Calculated properties

Calculations on lithium gallium ditelluride (space group P3m1, no. 156) with HSE06 hybrid DFT yield a calculated smallest direct band-gap energy Eg,dir of 0.42 eV and a calculated SOC-corrected band gap of 0.15 eV. Measurements on LiGaTe2 (I-42d) find a band gap of 2.41 eV. Measurements on LiGaTe2 (chalcopyrite, I-42d) find a band gap of 2.31 eV.

Calculations on CoSbS (space group Pbca) with HSE06 hybrid DFT yield a calculated smallest direct band-gap energy Eg,dir of 1.34 eV and a calculated SOC-corrected band gap of 1.32 eV. Experimentally, it has a band gap of 0.69 eV (thermal gap from high-temperature resistivity, Arrhenius fit of resistivity) and a band gap of 0.69 eV (undoped, from high-temperature resistivity, Arrhenius fit of resistivity).

Calculations on zinc carbodiimide (space group P4122, no. 91) with HSE06 hybrid DFT yield a calculated smallest direct band-gap energy Eg,dir of 4.40 eV.

Calculations on ZnAlAsS (space group Cc, no. 9) with HSE06 hybrid DFT yield a calculated smallest direct band-gap energy Eg,dir of 2.87 eV and a calculated SOC-corrected band gap of 2.78 eV.

Calculations on CaCdTeO5 (space group C2, no. 5) with HSE06 hybrid DFT yield a calculated smallest direct band-gap energy Eg,dir of 3.19 eV.

Calculations on Li2Zn2S3 (space group P42/nmc) with HSE06 hybrid DFT yield a calculated smallest direct band-gap energy Eg,dir of 3.63 eV.

With HSE06 hybrid DFT, we obtain for BaSrC3 (space group Cm) a calculated smallest direct band-gap energy Eg,dir of 0.99 eV and a calculated SOC-corrected band gap of 1.00 eV.

With HSE06+D3, we obtain for chalcopyrite CuBSe2 a calculated smallest direct band-gap energy Eg,dir of 2.27 eV, a calculated SOC-corrected band gap of 2.23 eV, a density ρ of 5.91 g/cc and an energy relative to competing phases of -37 meV atom⁻¹.

Calculations on PbMgTeO6 (space group P42nm, no. 102) with HSE06 hybrid DFT yield a calculated smallest direct band-gap energy Eg,dir of 1.99 eV.

Calculations on Ba5Sb2O2 (space group Pbam, no. 55) with r2SCAN meta-GGA yield a calculated smallest direct band-gap energy Eg,dir of 0.92 eV.

With HSE06 hybrid DFT, we obtain for BaMg3Ga2Ge2O10Cl2 (space group C2, no. 5) a calculated smallest direct band-gap energy Eg,dir of 5.62 eV and a density ρ of 4.31 g/cc.

Calculations on Co3Ge2O5Cl4 (space group Cm, no. 8) with r2SCAN+U+rVV10 yield a calculated smallest direct band-gap energy Eg,dir of 2.86 eV.

Calculations on Sr3YBiSe3 (space group I-43m, no. 217) with HSE06 hybrid DFT yield a calculated smallest direct band-gap energy Eg,dir of 1.26 eV and a calculated SOC-corrected band gap of 0.86 eV.

With HSE06 hybrid DFT, we obtain for ZnBeS2 (space group Pmn21, no. 31) a calculated smallest direct band-gap energy Eg,dir of 3.90 eV.

Calculations on strontium oxyorthosilicate (space group P4/ncc, no. 130) with HSE06 hybrid DFT yield a calculated smallest direct band-gap energy Eg,dir of 5.51 eV, a density ρ of 4.63 g/cc and an energy relative to competing phases of 6 meV atom⁻¹.

Calculations on SrCaSiO4 (space group Pnma) with HSE06 hybrid DFT yield a calculated smallest direct band-gap energy Eg,dir of 5.83 eV.

With HSE06 hybrid DFT, we obtain for Tl2SnB6O12 (space group R-3) a calculated smallest direct band-gap energy Eg,dir of 5.99 eV and a calculated SOC-corrected band gap of 5.66 eV.

Calculations on lithium aluminum ditelluride (space group Pna21, no. 33) with r2SCAN+rVV10 yield a calculated smallest direct band-gap energy Eg,dir of 2.90 eV.

With HSE06 hybrid DFT, we obtain for CoAl3O6 (space group Ia-3, no. 206) a calculated smallest direct band-gap energy Eg,dir of 4.42 eV, a density ρ of 4.50 g/cc and an energy relative to competing phases of 53 meV atom⁻¹.

With HSE06 hybrid DFT, we obtain for Ge5V6O25 (space group R-3, no. 148) a calculated smallest direct band-gap energy Eg,dir of 4.02 eV.

With HSE06 hybrid DFT, we obtain for Sr2(SO4)2·H2O (space group P3121, no. 152) a calculated smallest direct band-gap energy Eg,dir of 7.50 eV.

Calculations on Cs2HfO3 (space group Cmcm) with HSE06 hybrid DFT yield a calculated smallest direct band-gap energy Eg,dir of 5.40 eV, a density ρ of 6.27 g/cc and an energy relative to competing phases of -59 meV atom⁻¹.

With HSE06 hybrid DFT, we obtain for PbMgIn4Te4I4 (space group P3m1, no. 156) a calculated smallest direct band-gap energy Eg,dir of 1.64 eV and a calculated SOC-corrected band gap of 1.31 eV.

Calculations on MgScZrN3 (space group P3112) with HSE06 hybrid DFT yield a calculated smallest direct band-gap energy Eg,dir of 2.35 eV and a calculated SOC-corrected band gap of 1.57 eV.